the (10-10) ordered Mg0.5Zn0.5Se surface (P63mc) (7.2 Å film) was studied in HSE06@PBE, where its theoretical band gap equals 2.7 eV.
the (001) Hf2ZrCN2 surface (I4/mmm) (20.8 Å film) was studied in PBEsol, where its theoretical band gap equals 0.0 eV.
Experiment gives Ga0.5In0.5As (alloy) a band gap of 0.8 eV (polycrystal, 100 K, direct, n = 5e16 to 2.5e18 cm-3, photoconductivity). Within r2SCAN+D3(BJ), CuPt-ordered GaInAs2 (R3m) (remark: doubtful: the gap is so narrow that the bands may be crossed or inverted) is found to have a theoretical band gap of 0.1 eV.
The (110) surface of ScInN2 (P4/mmm) (11.5 Å film) was studied in PBEsol, where its theoretical band gap equals 0.0 eV.
Within r²SCAN, ordered FeTe0.5S1.5 (Pm) is found to have a theoretical band gap of 0.4 eV.
Na2Li4MnCl8 (I4/mmm) was studied in r2SCAN+rVV10, where its theoretical band gap equals 3.5 eV.
Within PBE, the (11-20) surface of HfWN2 (P-6m2) (4.4 Å film) is found to have a theoretical band gap of 0.0 eV.
A two-dimensional (2D) nanosheet of BiSbSeTe2 (R3m) (2 layers) was studied in PBE0@PBE, where its theoretical band gap equals 1.2 eV.
As measured, bulk Nb3Cl8 (P-3m1) has an optical gap of 1.12 eV (100 nm, optical absorption peak). A two-dimensional (2D) nanosheet of triniobium octachloride (P-3m1) (1 layer) was studied in PBE+D3(BJ), where its theoretical band gap equals 0.0 eV.
Experimentally, GaAs (F-43m) has a band gap of 1.5 eV (zincblende). Within HSE06@PBE, cubic gallium arsenide is found to have a theoretical band gap of 1.2 eV.
Within HSE06, a sheet of Sn2Ge2S4TeSe3 is found to have a theoretical band gap of 0.2 eV.
the (100) LaFeSi surface (P4/nmm) (6.1 Å film) was studied in PBEsol (remark: doubtful), where its theoretical band gap equals 0.0 eV.
Experiment gives bulk As2O3 (monoclinic, P21/c) a band gap of 4.0 eV. Within LDA, a two-dimensional (2D) nanosheet of claudetite (arsenic trioxide) (P21/c) (2 layers) is found to have a theoretical band gap of 3.8 eV.
Within HSE06, the (100) ordered AlP0.4As0.6 surface (I-4m2) (4.0 Å film) is found to have a theoretical band gap of 2.8 eV.
Within PBEsol, the (100) KCoMnAs2 surface (I-4m2) (7.6 Å film) is found to have a theoretical band gap of 0.0 eV.
the (11-20) Li2BiNbO6 surface (R-3) (7.7 Å film) was studied in HSE06@PBE, where its theoretical band gap equals 2.7 eV.
Measurements on bulk Al2O3 (θ, C2/m) find a band gap of 7.4 eV. the (100) θ-alumina surface (17.4 Å film) was studied in PBE, where its theoretical band gap equals 4.3 eV.
Measurements on PbCl2 (Pnma) find a band gap of 4.86 eV (probably a direct gap, at an unstated temperature, from optical spectra, on microcrystals embedded in NaCl). A (010)-oriented surface of cotunnite (lead chloride) (Pnma) (4.5 Å film) was studied in HSE06@PBE, where its theoretical band gap equals 4.1 eV.
Within PBEsol, the (010) ordered Sc0.75Al0.25N surface (P21/m) (6.2 Å film) is found to have a theoretical band gap of 1.1 eV.
Within HSE06@PBE, Te8S (C2) is found to have a theoretical band gap of 0.5 eV.
Within HSE06, a two-dimensional (2D) nanosheet of BiSbSe3 (R3m) (3 layers) is found to have a theoretical band gap of 0.5 eV.
A (001)-oriented slab of Sr2VO4 (about 13 Å thick, with Pb for the outermost Sr) was studied in PBEsol, where its theoretical band gap equals 0.0 eV.
As measured, bulk MgF2 (P42/mnm) has an optical gap of 11.8 eV (single crystal, approximate one-photon absorption edge). Within HSE06@PBE, the (110) rutile magnesium fluoride surface (13.1 Å film) is found to have a theoretical band gap of 8.2 eV.
Experiment gives bulk YNbO4 (monoclinic fergusonite, C2/c) a band gap of 4.55 eV (powder, UV-vis diffuse reflectance). Within HSE06@PBE, the (001) yttrium niobate surface (P2/c) (7.9 Å film) is found to have a theoretical band gap of 5.6 eV.
magnesium orthotellurate (R-3) was studied in HSE06@PBE, where its theoretical band gap equals 4.9 eV.
In the lab, bulk AlN (wurtzite, P63mc) shows a band gap of 6.2 eV (300 K, direct). Within HSE06@PBE, the (10-10) surface of wurtzite AlN (P63mc) (5.4 Å film) is found to have a theoretical band gap of 3.7 eV.
A (110)-oriented slab of cesium chloride (about 8 Å thick) was studied in PBEsol, where its theoretical band gap equals 4.7 eV.
Experiment gives WTe2 (1T' monolayer, Pmn21) a band gap of 0.06 eV (monolayer, film, doped, ARPES). A two-dimensional (2D) nanosheet of Td-tungsten ditelluride (1 layer) was studied in PBEsol, where its theoretical band gap equals 0.0 eV.
In the lab, bulk VO2 (phase not stated) shows a band gap of 0.6 eV (approximate value). Within PBEsol, a (100)-oriented surface of vanadium dioxide(R) (11.4 Å film) (remark: doubtful) is found to have a theoretical band gap of 0.0 eV.
Measurements on ZrTiO4 (alloy, Pbcn) find a band gap of 3.65 eV (diffuse reflectance at room temperature). ZrTiO4 (P21) was studied in PBE, where its theoretical band gap equals 2.6 eV.
Within LDA, bismuth oxyselenide (I4/mmm) is found to have a theoretical band gap of 0.4 eV.
Measurements on bulk Mg2Sn (Fm-3m) find a band gap of 0.36 eV (indirect). The (111) surface of antifluorite Mg2Sn (Fm-3m) (7.9 Å film) was studied in LDA, where its theoretical band gap equals 0.4 eV.